1. HfWSi4 in Amm2, on the lattice of TiWSi4: GGA-PBEsol calculated band gap 0.0 eV
2. Al2NiRh in P4/mmm, No. 123: SevenNet-0 (machine-learned potential) elastic constant C44 54.31 GPa, Poisson's ratio (Hill average) 0.409
3. GaLiMg6O8 in P4/mmm, No. 123, uniaxially strained by -2% along [110]: MS2 calculated band gap 2.7 eV
4. BrFe2P in R-3m, No. 166, at 9 GPa: GGA-PBEsol magnetic moment 0.5 μB per atom
5. MoVC2 in Pmma, +1.5% biaxial strain in the (010) plane: GGA-PBE density of states within about 0.2 eV of the Fermi level 0.627 states/eV per atom, energy relative to the unstrained cell 9.417 meV/atom, mean in-plane stress, positive in tension 9.880 GPa
6. O2Ti in P3_121, No. 152, lattice parameters set to GeO2 values: r²SCAN+D3(BJ)-ATM mean electronic relative permittivity 4.271, long-wavelength refractive index (mean over directions) 2.067, birefringence (extraordinary less ordinary index) 0.092; vs lab value: unstrained O2Ti (phase not stated): refractive index 2.71 (average index); unstrained O2Ti (rutile, P42/mnm): electronic permittivity 7 (single crystal, direction not clearly stated), size of the birefringence 0.287 (visible)
7. CNb3Ni2Ta in Fd-3m, No. 227: GGA-PBE volume 14 Å³ per atom
8. CeNi4Zr in F-43m, No. 216, -2% biaxial strain parallel to (001): GGA-PBEsol density of states within about 0.2 eV of the Fermi level 1.460 states/eV per atom, energy relative to the unstrained cell 7.814 meV/atom, mean in-plane stress, positive in tension -4.538 GPa
9. KLiO6Ta2 in R32, No. 155: r²SCAN electron effective mass 0.51 electron masses
10. Au2Mn in I4/mmm, No. 139: LDA density of states within about 0.2 eV of the Fermi level 0.359 states/eV per atom, mean Fermi velocity 7.296 10⁵ m/s, spin polarisation near the Fermi level -8.59 %, largest spin moment on one atom 3.756 μB; vs lab value: ordered moment 3.5 μB (for Mn)
11. cubic diamond (C): GGA-PBE bulk modulus 433 GPa; vs lab value: bulk modulus 443 GPa (diamond, polycrystal, CVD diamond)
12. Ba2CaO6W in I4/m, No. 87: SCAN volume 15 Å³ per atom; vs lab value: volume 14.81 Å³/atom (diffraction)
13. SSe3TeZn5 in Imm2, No. 44: r²SCAN electron effective mass 0.14 electron masses
14. tetragonal BaTiO3 in P4mm, +1.5% biaxial strain in the (001) plane, other dimensions held: PET-OMAD-S (machine-learned potential) (remark: without LO-TO splitting) highest zone-center phonon 520 cm⁻¹; vs lab value: unstrained BaTiO3 (tetragonal perovskite, P4mm): highest zone-centre phonon 520 cm⁻¹ (powder, 300 K, Raman spectroscopy)
15. C6Cr21Fe2 in Fm-3m, No. 225: GGA-PBE lattice constant a 10.54 Å
16. BiTaC2 in R3m: HSE calculated band gap 1.3 eV
17. SnReS2Se2 in P3m1, -3% biaxial strain in the (0001) plane: GGA-PBE density of states within about 0.4 eV of the Fermi level 0.543 states/eV per atom
18. MgMn5S3Se3 in P3m1, No. 156, -1.5% biaxial strain parallel to (10-10): GGA-PBE volume 24 Å³ per atom
19. Al2AsP in R3m, No. 160, +0.5% biaxial strain parallel to (0001): GW (G₀W₀@PBE) calculated smallest direct gap 2.963 eV
20. LiPdGa2 in Fm-3m, +2.4% biaxial strain in the (001) plane, other dimensions held: GGA-PBEsol density of states within about 0.2 eV of the Fermi level 0.260 states/eV per atom, mean Fermi velocity 10.01 10⁵ m/s, energy relative to the unstrained cell 9.853 meV/atom, mean in-plane stress, positive in tension 4.500 GPa
21. Ga4Al2P3Sb3 in Pm: GGA-PBE (remark: doubtful: it includes the strain energy of another functional's geometry) formation energy -0.2 eV per atom
22. cubic perovskite F3KZn: GGA-PBEsol shear modulus (Hill average) 37.81 GPa, Young's modulus (Hill average) 98.47 GPa, elastic constant C11 141.4 GPa, elastic constant C12 53.80 GPa, elastic constant C44 34.28 GPa; vs lab value: shear modulus 39.2 GPa (Voigt average of measured elastic constants), C11 134.5 GPa, C12 52.7 GPa, C44 38.1 GPa
23. MoS4W in P-6m2, No. 187, -1.5% biaxial strain parallel to (0001): GFN1-xTB (tight binding) (remark: doubtful: it relaxed to a cell whose proportions differ from the given one's by over 8%) hole mass (harmonic mean over directions) 0.808 m_e, energy relative to the unstrained cell 5.366 meV/atom, mean in-plane stress, positive in tension -3.394 GPa
24. Ga2GeTe4 in R3m, No. 160: rev-vdW-DF2 (remark: doubtful) density of states within about 0.2 eV of the Fermi level 0.257 states/eV per atom